When tetragonal ordered AlP0.75As0.25 [P-4m2] is calculated with PBEsol, the density is 2.719 g/cc, the mean nearest-neighbour distance is 2.384 Å, the lattice constant a is 3.906 Å, the cell parameter along the c axis is 11.04 Å and the mean distance between the aluminum site and the 4 closest atoms is 2.392 Å.
We ran PBEsol on cubic AgCuAl2 [Fm-3m] and found that its density is 6.406 g/cc, its mean nearest-neighbour distance is 2.667 Å, its lattice constant a is 6.159 Å and its mean distance between the silver site and the 8 closest atoms is 2.667 Å.
When half-Heusler TaCoSn [F-43m] is calculated with PBEsol, the density is 11.65 g/cc, the mean nearest-neighbour distance is 2.551 Å, the lattice constant a is 5.890 Å and the mean distance between the tantalum site and the 4 closest atoms is 2.551 Å. Experiment gives it a = 5.94 Å.
When CsI [Fm-3m] is calculated with PBEsol, the density is 3.861 g/cc, the mean nearest-neighbour distance is 3.823 Å, the lattice constant a is 7.646 Å and the mean distance between the cesium site and the 6 closest atoms is 3.823 Å. Measurements on it find a = 7.66 Å (β, rock-salt). Measurements on CsI (CsCl type, Pm-3m) find a density of 4.51 g/cm³.
When hexagonal InN is calculated with PBEsol, the density is 6.900 g/cc, the mean nearest-neighbour distance is 2.157 Å, the lattice constant a is 3.539 Å, the cell parameter along the c axis is 5.717 Å and the mean distance between the nitrogen site and the 4 closest atoms is 2.159 Å. Experiment gives InN (P63mc) a density of 6810 kg/m³ (wurtzite, 300 K) and a = 3.533, c = 5.693 Å (hexagonal).
We ran r²SCAN on tetragonal In3Sn [I4/mmm] and found that its density is 7.215 g/cc, its mean nearest-neighbour distance is 3.305 Å, its lattice constant a is 4.674 Å, its cell parameter along the c axis is 9.759 Å, its average distance d_avg from In to the 12 nearest atoms is 3.354 Å and its average distance d_avg from Sn to the 12 nearest atoms is 3.354 Å.
When AlRh [P3m1] is calculated with PBEsol, the density is 7.579 g/cc, the mean nearest-neighbour distance is 2.482 Å, the lattice constant a is 2.805 Å, the cell parameter along the c axis is 8.354 Å and the mean distance between the rhodium site and the 12 closest atoms is 2.718 Å. In the lab, AlRh (Pm-3m) shows a density of 8.1 g/cm³ (X-ray).
We ran r²SCAN on trigonal ordered Zn0.5Hg0.5Se [P3m1] and found that its density is 6.757 g/cc, its mean nearest-neighbour distance is 2.513 Å, its lattice constant a is 4.166 Å, its cell parameter along the c axis is 6.931 Å and its mean distance between the zinc site and the 4 closest atoms is 2.498 Å.
When B2 LuIr [Pm-3m] is calculated with PBEsol, the density is 16.73 g/cc, the mean nearest-neighbour distance is 2.871 Å, the lattice constant a is 3.316 Å and the mean distance between the lutetium site and the 8 closest atoms is 2.871 Å. In the lab, LuIr (Pm-3m) shows a = 3.332 Å (CsCl type).
When hexagonal HfB2 is calculated with PBEsol, the density is 11.36 g/cc, the mean nearest-neighbour distance is 2.037 Å, the lattice constant a is 3.128 Å, the cell parameter along the c axis is 3.454 Å and the mean distance between the hafnium site and the 12 closest atoms is 2.499 Å. In experiments on HfB2 (P6/mmm), the density is 11.2 g/cm³ (hexagonal, theoretical density) and a = 3.141 Å (hexagonal).
When B2 ZrRu [Pm-3m] (-1.5% biaxial strain in the (001) plane) is calculated with PBEsol, the density is 9.634 g/cc, the mean nearest-neighbour distance is 2.782 Å, the min. Zr–1NN distance is 2.782 Å, the distance from zirconium to the furthest atom in its first coordination sphere is 2.782 Å and the ε_⊥ (normal to the (001) plane) is 1.205 %.
When A15 V3Si is calculated with r²SCAN, the density is 5.853 g/cc, the mean nearest-neighbour distance is 2.410 Å, the lattice constant a is 4.682 Å and the mean distance between the silicon site and the 12 closest atoms is 2.617 Å. Measurements on V3Si (Pm-3n) find a density of 5.7 g/cm³ (A15) and a = 4.738 Å (diffraction).
When Na4HCl3 [Pm-3m] is calculated with PBEsol, the density is 1.986 g/cc, the mean nearest-neighbour distance is 2.752 Å, the lattice constant a is 5.503 Å, the average distance d_avg from Cl to the 6 nearest atoms is 2.752 Å and the average distance d_avg from H to the 6 nearest atoms is 2.752 Å.
We ran PBEsol on MgGeSe3 [R-3] and found that its density is 4.984 g/cc, its mean nearest-neighbour distance is 2.566 Å, its lattice constant a is 6.552 Å, its cell parameter along the c axis is 17.95 Å and its mean distance between the selenium site and the 4 closest atoms is 2.634 Å.
We ran PBEsol on Ga4As3N [P-43m] and found that its density is 5.548 g/cc, its mean nearest-neighbour distance is 2.199 Å, its lattice constant a is 5.371 Å, its average distance d_avg from As to the 4 nearest atoms is 2.426 Å and its average distance d_avg from N to the 4 nearest atoms is 2.062 Å.
We ran PBEsol on cubic SrH2 [Fm-3m] and found that its density is 3.054 g/cc, its mean nearest-neighbour distance is 2.511 Å, its lattice constant a is 5.798 Å and its mean distance between the hydrogen site and the 4 closest atoms is 2.511 Å. In experiments on SrH2 (orthorhombic, Pnma), the density is 3.269 g/cm³.